Formula & Symmetry & System & Functional & Remark & Result & experiment \\
\hline
BaAuGe & P-6m2, #187 & - & LDA & - & density of states within about 0.2 eV of the Fermi energy 0.875 states/eV per atom; ⟨v_F⟩ 3.287 10⁵ m/s; polarization-averaged intraband plasma energy 4.044 eV; in-plane Drude plasma frequency 4.750 eV; Drude ħω_p (c-axis component) 1.983 eV; directionally averaged resistivity–mean free path product 15.65 10⁻¹⁶ Ω m² & - \\
In5NP2As2 & R3m, #160 & 1 GPa & HSE06 & - & computed band gap E_g 0.00 eV & - \\
LaRhP & I4_1md, #109 & - & HSE12s & - & density of states within about 0.2 eV of the Fermi energy 0.419 states/eV per atom & - \\
Ta6CN5 & Amm2 & - & optB88-vdW & - & density of states within about 0.4 eV of the Fermi energy 0.129 states/eV per atom & - \\
SiO2 & Ibam, #72 & -2.4% [100] uniaxial strain & PET-OMAD-S (machine-learned potential) & - & mean atomic volume 13.0 Å³/atom & unstrained SiO2 (P3121): volume = 12.56 Å³/atom (diffraction) \\
MgCdPbZnSe4 & I-4 & -1% uniaxial strain along [110] & vdW-DF2 & - & computed band gap E_g 1.05 eV & - \\
Sr2CoAuP2 & P-6m2, #187 & - & r²SCAN & doubtful & spin polarization near the Fermi level -75.42 %; maximum local spin moment 1.616 Bohr magnetons & - \\
WRu3 & Pmmn, #59 & - & GGA-PBEsol & - & lowest zone-centre optic mode frequency (negative when imaginary) 113.9 cm-1; EPC constant λ 0.656; electron mean free path λ (300 K) 3.507 nm & - \\